1. Ru2CoNiSi8 (P2/m): PET-OMat-S (machine-learned potential) (remark: without LO-TO splitting) highest Γ-point phonon frequency 354 1/cm
2. magnesia: LDA (remark: without LO-TO splitting) highest Γ-point phonon frequency 416 1/cm [lab value: highest zone-centre phonon = 396 cm⁻¹ (rocksalt, single crystal, 300 K, infrared spectroscopic ellipsometry)]
3. B20 iron monosilicide: optB88-vdW (remark: without LO-TO splitting) highest Γ-point phonon frequency 471 1/cm [lab value: highest zone-centre phonon = 436 cm⁻¹ (cubic B20, Raman scattering)]
4. CdHgZnS3 (P3m1), -3.6% biaxial strain in the (0001) plane: Stillinger-Weber (force field) (remark: without LO-TO splitting) highest Γ-point phonon frequency 459 1/cm
5. BN (P-6m2), at 1 GPa: rev-vdW-DF2 (remark: without LO-TO splitting) highest Γ-point phonon frequency 1350 1/cm [lab value: BN (hexagonal, AA' stacking, P63/mmc) at ambient pressure: highest zone-centre phonon = 1366 cm⁻¹ (Raman spectroscopy)]
6. CdI2-type titanium(IV) telluride: rev-vdW-DF2 (remark: without LO-TO splitting) highest Γ-point phonon frequency 266 1/cm
7. CuNaSe (P4/nmm), uniaxially strained by +2% along [110], zero transverse strain: GGA-PBEsol (remark: without LO-TO splitting) highest Γ-point phonon frequency 187 1/cm
8. BiZnCa$_{4}$ (P4mm): PET-MAD-S 1.6 (machine-learned potential) (remark: without LO-TO splitting) highest Γ-point phonon frequency 221 1/cm
9. SnMoSi (P3$_{2}$12), (0001) plane strained biaxially by -3%, remaining dimensions unchanged: MACE-MPA-0 (machine-learned potential) (remark: without LO-TO splitting) highest Γ-point phonon frequency 313 1/cm
10. CuInSe2 (P-4m2), at 2 GPa: GGA-PBEsol (remark: without LO-TO splitting) highest Γ-point phonon frequency 217 1/cm [lab value: CuInSe2 (I-42d) at ambient pressure: highest zone-centre phonon = 212 cm⁻¹ (unpolarised far-infrared reflectivity)]
11. MoWSe$_{2}$Te$_{2}$ (P$\bar{6}$m2), ε_[1$\bar{1}$00] = +0.75%, uniaxial: rVV10 (remark: without LO-TO splitting) highest Γ-point phonon frequency 277 1/cm
12. zinc-blende SiSn: PET-OMAD-S (machine-learned potential) (remark: without LO-TO splitting) highest Γ-point phonon frequency 339 1/cm